Computed values

GGA-PBEsol run on orthorhombic CaO6Ru2Sr (#44) finished: calculated band gap E_g = 0.00 eV
GGA-PBEsol run on orthorhombic MoO9W2 (#65), -1% uniaxial strain along [010] finished: calculated band gap E_g = 0.24 eV
r²SCAN run on rhombohedral lithium bismuthate (#167) finished: calculated band gap E_g = 0.96 eV; vs lab value: LiBiO3 (Pccn): optical gap = 1.7 eV (diffuse reflectance)
GGA-PBE run on tetragonal Ga6MgPd (#123) finished: calculated band gap E_g = 0.00 eV
HSE06@PBE run on orthorhombic Al2AsB2P3 (#38) finished: calculated band gap E_g = 1.18 eV
HSE06@PBE run on perovskite KZnF3 (Pm-3m), -0.75% uniaxial strain along [001] finished: calculated band gap E_g = 6.30 eV
r2SCAN+rVV10 run on tetragonal AgIO4 (#121) finished: calculated band gap E_g = 0.38 eV; vs lab value: AgIO4 (I41/a): band gap = 1.69 eV (direct)
revPBE run on cubic GeO3Ti (#221) finished: calculated band gap E_g = 2.06 eV
r²SCAN run on trigonal In3NiPd (#156), +1.5% uniaxial strain along [11-20] finished: calculated band gap E_g = 0.00 eV
revPBE run on fluorite CdF2 (Fm-3m) finished: calculated band gap E_g = 2.94 eV; vs lab value: band gap = 8.0 eV (approximate value)
GGA-PBE run on trigonal Al10NbW (#149), -0.75% biaxial strain in the (0001) plane finished: calculated band gap E_g = 0.00 eV
PBE+U run on cubic GeO6Sr2Zr (#225) finished: calculated band gap E_g = 4.28 eV
GGA-PBEsol run on Sc2In3Al2N7 (R3m), +1.5% uniaxial strain along [0001], other dimensions held finished: calculated band gap E_g = 1.54 eV
HSE06@PBE run on orthorhombic ordered Sb2S1.5Se1.5 (#26), +1.2% uniaxial strain along [001] (remark: doubtful: the step to a band edge, which was taken from another method's bands, may not hold here) finished: calculated band gap E_g = 1.33 eV; vs lab value: Sb2S1.5Se1.5 (alloy, Pnma): band gap = 1.33 eV (nanostructure, optical absorption)
GGA-PBE run on cubic cesium silver antimony iodide (#225) finished: calculated band gap E_g = 0.42 eV
rev-vdW-DF2 run on trigonal C4Ge2Si3Sn3 (#156), -1% uniaxial strain along [1-100] finished: calculated band gap E_g = 0.00 eV